Task: estimate the r2SCAN result for Gd4PdO7 (space group C2/m) (remark: the magnetic order is undecided).
Answer: net magnetization 0.00 μ_B/atom

Q: What does r2SCAN give for Cr3CoNiSiC (space group F-43m) (remark: the magnetic order is undecided)?
A: The net magnetization is 0.08 μ_B/atom.

Task: estimate the r2SCAN+rVV10 result for MnSc2Se4 (space group Fd-3m).
Answer: net magnetization 0.00 μ_B/atom
Experiment gives it a saturation moment per atom of 0.6786 μB (single crystal, in a saturating field, 0.5 K, pulsed-field magnetization to 23 T).

Task: estimate the optB86b-vdW result for TiTl2 (space group C2/m).
Answer: net magnetization 0.00 μ_B/atom

Q: What does r2SCAN+rVV10 give for FrMoO3F (space group P4bm)?
A: The net magnetization is 0.00 μ_B/atom.

Task: estimate the r2SCAN+U+rVV10 result for Pb2TiO6 (space group P42/mnm).
Answer: net magnetization 0.00 μ_B/atom

Task: estimate the r2SCAN+rVV10 result for NaAlO2 (space group Pna21).
Answer: net magnetization 0.00 μ_B/atom

Q: What does r2SCAN give for Y2Mg2O5 (space group Pnnm)?
A: The net magnetization is 0.00 μ_B/atom.

Q: What does r2SCAN+rVV10 give for NbTeF2 (space group R-3) (remark: the magnetic order is undecided)?
A: The net magnetization is 0.04 μ_B/atom.

Task: estimate the r2SCAN+U result for CrTa2O6 (space group P21/c).
Answer: net magnetization 0.00 μ_B/atom

Q: What does r2SCAN give for Ca2YP (space group P4/nmm) (remark: the magnetic order is undecided)?
A: The net magnetization is 0.03 μ_B/atom.

Task: estimate the r2SCAN+rVV10 result for PtWSe3 (space group Pm).
Answer: net magnetization 0.00 μ_B/atom

Q: What does r2SCAN+rVV10 give for VSnAs2 (space group P63/mmc) (remark: the magnetic order is undecided)?
A: The net magnetization is 0.00 μ_B/atom.

Task: estimate the r2SCAN+rVV10 result for AgGeF3 (space group P21/c).
Answer: net magnetization 0.00 μ_B/atom

Task: estimate the r2SCAN result for NdMnAsO (space group P4/nmm) (remark: 4f moments left out).
Answer: net magnetization 0.00 μ_B/atom

Task: estimate the r2SCAN result for Cu2Al2O5 (space group P2/c).
Answer: net magnetization 0.00 μ_B/atom

Q: What does r2SCAN give for BaAl2Si2 (space group Cmcm)?
A: The net magnetization is 0.00 μ_B/atom.

Task: estimate the r2SCAN result for Mo2CoNiPt3 (space group P21/m) (remark: the magnetic order is undecided).
Answer: net magnetization 0.17 μ_B/atom

Task: estimate the r2SCAN result for Sr2CaH6 (space group P21/c).
Answer: net magnetization 0.00 μ_B/atom

Q: What does r2SCAN+U give for ZnNiFeGaO5 (space group P3m1)?
A: The net magnetization is 0.00 μ_B/atom.

Q: What does r2SCAN+rVV10 give for BeGaSiP3 (space group Cc)?
A: The net magnetization is 0.00 μ_B/atom.

Task: estimate the r2SCAN result for Fe5Si3 (space group Cmmm).
Answer: net magnetization 0.00 μ_B/atom
When Fe5Si3 (D8_8 (Mn5Si3 type), P63/mcm) is measured, the saturation moment per atom is 0.606 μB (0 K).

Q: What does r2SCAN+rVV10 give for Zr3CO4 (space group Pnma)?
A: The net magnetization is 0.00 μ_B/atom.

Q: What does r2SCAN+U give for CaFe2(CO3)4 (space group P-1)?
A: The net magnetization is 0.00 μ_B/atom.